Simulation summary

With GGA-PBE, we obtain for NaNGeO (R3m) a cell volume per atom of 18.5 Å3/atom.

Experiment gives Sr (Fm-3m) a volume of 56.32 Å³/atom (diffraction). Calculations on Sr (Fm-3m) with revPBE yield a cell volume per atom of 50.5 Å3/atom.

In the lab, LiCl (Fm-3m) at ambient pressure shows a volume of 17.00 Å³/atom (diffraction). Calculations on rock-salt LiCl (Fm-3m) (external pressure of 7.5 GPa) with PBE+D3 yield a cell volume per atom of 14.2 Å3/atom.

With r²SCAN, we obtain for NbAlC (R3m) a cell volume per atom of 12.6 Å3/atom.